First-principles data

formula & symmetry & method & r2SCAN Eg w/o SOC [eV] & measured \\
\hline
Rb2AgSnBr5 (rubidium silver tin bromide) & Cmc2_1 & r²SCAN & 2.56 & - \\
RbBiO2 (rubidium bismuth oxide) & C2/c & r²SCAN & 2.44 & - \\
C6H10N2O4 & Ibam & r²SCAN & 1.61 & - \\
Ga2SiF6 & Fm-3m & r²SCAN & 4.65 & - \\
CuPtSbS3 & P2_12_12_1 & r²SCAN & 0.75 & - \\
C8H8Br2CdN2S2 & P-1 & r²SCAN & 3.06 & - \\
CaMgSn & P21/m & r²SCAN & 0.19 & - \\
CsAlSe2 (cesium aluminum selenide) & C2/c & r²SCAN & 3.52 & - \\
TlAg3HfTe4 (thallium silver hafnium telluride) & P-43m & r²SCAN & 1.91 & - \\
Rb2NaVS4 (rubidium sodium vanadium sulfide) & Fddd & r²SCAN & 1.92 & - \\
4H-GaSe & - & r²SCAN & 1.48 & GaSe (P63mc): band gap 2.3 eV (film, 3 layers, 77 K, scanning tunnelling spectroscopy) \\
C6H14F4HfN2O2 & C2/c & r²SCAN & 5.09 & - \\
Y7PBr12 & R-3 & r²SCAN & 0.08 & - \\
NaSb(PO4)2 & C2/m & r²SCAN & 3.42 & - \\
C18H36N8O8S2 & P-1 & r²SCAN & 3.57 & - \\
intermetallic ScIrZn4 & F-43m & r²SCAN & 0.74 & - \\
Li2Sc2NiPdPb2 & P-4m2 & r²SCAN & 0.26 & - \\
C6H9NO4 & P212121 & r²SCAN & 4.85 & - \\
Cu2CdSiTe2S2 & Fmm2 & r²SCAN & 0.65 & - \\
CaCu2O4 & I41/a & r²SCAN & 0.97 & - \\
WOBr4 & I4 & r²SCAN & 1.28 & - \\
monoclinic CaC2-III & - & r²SCAN & 2.61 & - \\
CaMgSi & P-62m & r²SCAN & 0.12 & CaMgSi (Pnma): band gap 0.26 eV (photoemission) \\
C4H10N8O6 & P-1 & r²SCAN & 2.10 & - \\
RbTl4Br5 (rubidium thallium bromide) & Immm & r²SCAN & 2.80 & - \\
Pb3ZrTi2O9 (lead zirconium titanium oxide) & Cm & r²SCAN & 2.49 & - \\
Li2PtI6 & R-3 & r²SCAN & 1.27 & - \\
Sr3GeH2 & Cmcm & r²SCAN & 0.62 & - \\
cubic double perovskite Cs2AgInBr6 & - & r²SCAN & 0.71 & optical gap 2.36 eV (powder, diffuse reflectance) \\
Sr4PCl5 & Immm & r²SCAN & 2.21 & - \\
MgIn2F4 (magnesium indium fluoride) & C2/c & r²SCAN & 1.51 & - \\
Y2SnTe4 & C2/m & r²SCAN & 0.64 & - \\